Computed values

HSE06 predicts that ordered Hg0.5Zn0.5S0.75Se0.25 (Pm) has a calculated maximum bandgap in the neighbourhood of the Fermi energy of 1.270 eV and a calculated occupied-unoccupied gap of 1.270 eV.

DD-r2SCANH gives a Be-on-Mg substitution in NiAs-type MgTe (12.5% Be doping) a calculated maximum bandgap in the neighbourhood of the Fermi energy of 2.030 eV and a calculated occupied-unoccupied gap of 2.030 eV. In the lab, undoped MgTe (F-43m) shows a band gap of 3.5 eV (quoted in the Experimental column of Table 1).